Within PBEsol, LaAu2GeSb (space group P4/nmm) (remark: without LO-TO splitting) is found to have a top optical phonon of 198 cm⁻¹.

Within r2SCAN, orthorhombic Ta3N5 (+3% uniaxial strain parallel to [100]) is found to have a lattice constant a of 3.997 Å, a lattice constant b of 10.15 Å, a lattice constant c of 10.23 Å, a density of 9.810 g/cm³, a mean distance to the nearest neighbour of 2.009 Å and a shortest distance from N to its first shell of neighbours of 1.946 Å. When Ta3N5 (Cmcm) is measured, a = 3.886, b = 10.212, c = 10.262 Å (diffraction, on the paper's own axes). When unstrained Ta3N5 (Cmcm) is measured, the density is 9.85 g/cm³.

V5Mo3 (space group P4/mmm) (+2.4% uniaxial strain parallel to [001]) was studied in PBEsol, where its volume equals 13.9 Å³ per atom.

Within PBEsol, LiLuPdGe (space group F-43m) is found to have a volume of 16.1 Å³ per atom.